Compound & Symmetry & Case & expt. & Theory & Remark & Result \\
\hline
La$_2$NP & R$\bar{3}$m & +1% biaxial strain in the (0001) plane, other dimensions held & - & PW91 & doubtful & electronic density of states near the Fermi level (within about 0.2 eV) 0.107 states/eV per atom \\
wurtzite InN & P63mc & -1.5% biaxial strain in the (11-20) plane & InN (F-43m): highest zone-centre phonon 457 cm⁻¹ (film, Raman scattering) & GFN1-xTB (tight binding) & without LO-TO splitting & highest Γ-point phonon frequency 440 cm^-1 \\
NbHf$_2$CN$_2$ & Immm & - & - & r2SCAN+rVV10 & - & electronic density of states near the Fermi level (within about 0.2 eV) 0.291 states/eV per atom \\
defect chalcopyrite mercury gallium selenide & - & +1% biaxial strain in the (001) plane & unstrained HgGa2Se4 (defect chalcopyrite, I-4): band gap 1.95 eV (298 K) & PBE0@PBE & - & computed band gap E$_g$ 2.42 eV \\
L21 AlRu$_2$Cr & - & - & - & DFT-PBEsol & not the ground state & atomic volume 12.9 Å^3/atom \\
ZnMg$_2$O$_3$ & P$\bar{3}$m1 & - & - & PBEsol+D3(BJ) & - & total (electronic + ionic) dielectric constant 13.2 \\
InAl2N3 & P3m1 & -3% biaxial strain in the (0001) plane & - & PET-OMat-S (machine-learned potential) & - & strain-induced change in total energy 26.37 meV per atom; average in-plane normal stress (+ tensile, − compressive) -12.12 GPa \\
delafossite-type copper tantalum nitride & - & -3% uniaxial strain along [1-100] & - & DFT (r2SCAN) & - & direction-averaged hole mass m$_h$ (harmonic mean) 0.342 m₀; strain-induced change in total energy 12.68 meV per atom; uniaxial stress (tension positive) -10.74 GPa \\
Ni$_6$BSi$_2$ & P$\bar{6}$2m & +0.8% biaxial strain in the (10-10) plane & unstrained Ni6BSi2 (P-62m): volume 10.38 Å³/atom (diffraction) & DFT-PBE & - & atomic volume 10.4 Å^3/atom \\
dinickel silicide & P$\bar{6}$2m & at 5 GPa & Ni2Si (P63/mmc) at ambient pressure: volume 10.22 Å³/atom (diffraction) & CHGNet 0.3.0 (machine-learned potential) & - & atomic volume 10.7 Å^3/atom \\
silica & P6$_4$22 & -3.6% biaxial strain in the (11-20) plane & - & DFT-PBEsol & - & out-of-plane strain normal to (11$\bar{2}$0) 3.818 % \\
W$_2$CrCN$_2$ & Imm2 & - & - & DFT (r2SCAN) & not the ground state & electronic density of states near the Fermi level (within about 0.2 eV) 0.364 states/eV per atom; spin polarisation of the electronic states near the Fermi level 29.16 %; maximum local spin moment 2.698 μB \\
PtSnS$_2$Se$_2$ & Pm & - & - & PBE+D3(BJ) & - & minimum first-shell distance around S 2.433 Å; first-shell S bond distance (max.) 2.604 Å \\
titanium dioxide & P4$_2$/nmc & at 2 GPa & TiO2 (P42/mnm) at ambient pressure: volume 10.41 Å³/atom (diffraction) & TPSS & - & atomic volume 9.7 Å^3/atom \\
ordered Sn$_{0.25}$Ge$_{0.75}$ & P$\bar{4}$m2 & - & - & SevenNet-l3i5 (machine-learned potential) & - & formation energy from the elements 0.01 eV atom⁻¹ \\
ZnSrH$_2$F$_2$ & Cmmm & - & - & DFT-PBEsol & - & min. optical phonon freq. at Γ (imag. as negative) -1030 cm^-1 \\
Ga$_5$In$_2$P$_7$ & R3m & - & - & DFT-PBEsol & - & atomic volume 21.6 Å^3/atom \\
NbBiSr$_2$O$_6$ & Pmm2 & on the lattice of Ba2BiNbO6 & - & DFT-PBE & doubtful & direction-averaged hole mass m$_h$ (harmonic mean) 0.974 m₀ \\
CdBaPF & P4/nmm & - & - & GLLB-SC & - & computed band gap E$_g$ 1.97 eV \\
gamma-aluminum hydride & - & -4.5% biaxial strain in the (010) plane & unstrained AlH3 (Pnnm): volume 9.52 Å³/atom (293 K, diffraction) & DFT-PBEsol & - & atomic volume 8.9 Å^3/atom \\
ordered CdS$_{0.5}$Te$_{0.5}$ & P3m1 & +3% biaxial strain in the (0001) plane & - & DFT-PBEsol & - & lattice constant a 4.477 Å; unit cell dimension c 6.960 Å; mass per unit volume 5.285 g/cm^3; avg. NN distance r$_{NN}$ 2.621 Å; minimum first-shell distance around Te 2.779 Å; first-shell Te bond distance (max.) 2.822 Å \\
In$_2$Cu$_2$O$_5$ & P6$_3$/mmc & - & - & MACE-MPA-0 (machine-learned potential) & - & min. optical phonon freq. at Γ (imag. as negative) -173.4 cm^-1 \\
ordered Mg$_{0.5}$Hg$_{0.5}$Se & R3m & +1.6% biaxial strain in the (0001) plane & - & DFT-PBE & - & lattice constant a 4.421 Å; unit cell dimension c 20.79 Å; mass per unit volume 5.419 g/cm^3; avg. NN distance r$_{NN}$ 2.643 Å; minimum first-shell distance around Se 2.609 Å; first-shell Se bond distance (max.) 2.718 Å \\
BeZn2S2Se & Imm2 & - & - & DFT-PBEsol & - & transverse acoustic velocity v$_T$ in polycrystalline form 3.068 km/s; elastic Debye temperature θ$_D$ 385.9 K \\